{"compound": "cubic LaCoO3", "method": "PBEsol", "remark": "doubtful", "largest spin moment on one atom [μB]": 1.243}
{"compound": "Os", "space_group": "P63/mmc", "system": "+2.25% biaxial strain in the (0001) plane, other dimensions held", "method": "LDA", "calculated band gap [eV]": 0.00, "lab value": "unstrained Os (P63/mmc): band gap = 0 eV (a metal, no gap)"}
{"compound": "PbSnCl4", "space_group": "R-3m", "system": "-2.4% biaxial strain in the (11-20) plane", "method": "PBE", "volume [Å³/atom]": 28.2}
{"compound": "δ-HfN", "method": "revPBE", "volume [Å³/atom]": 11.9, "lab value": "volume = 11.53 Å³/atom (diffraction)"}
{"compound": "InAl5As6", "space_group": "Pmm2", "method": "PET-MAD-S 1.6 (machine-learned potential)", "remark": "without LO-TO splitting", "top optical phonon [cm-1]": 379}
{"compound": "TaNbN2", "space_group": "Pmm2", "system": "+2.4% biaxial strain in the (100) plane", "method": "PET-MAD-S 1.6 (machine-learned potential)", "energy relative to the unstrained cell [meV/atom]": 24.26, "mean in-plane stress, positive in tension [GPa]": 14.71}
{"compound": "2H-AuAlO2", "method": "SevenNet-l3i5 (machine-learned potential)", "remark": "without LO-TO splitting", "top optical phonon [cm-1]": 649}
{"compound": "MoSSe", "space_group": "P-6m2", "system": "+3% uniaxial strain along [11-20], other dimensions held", "method": "GFN1-xTB (tight binding)", "remark": "doubtful: it relaxed to a cell whose proportions differ from the given one's by over 8%", "calculated smallest direct gap [eV]": 0.441}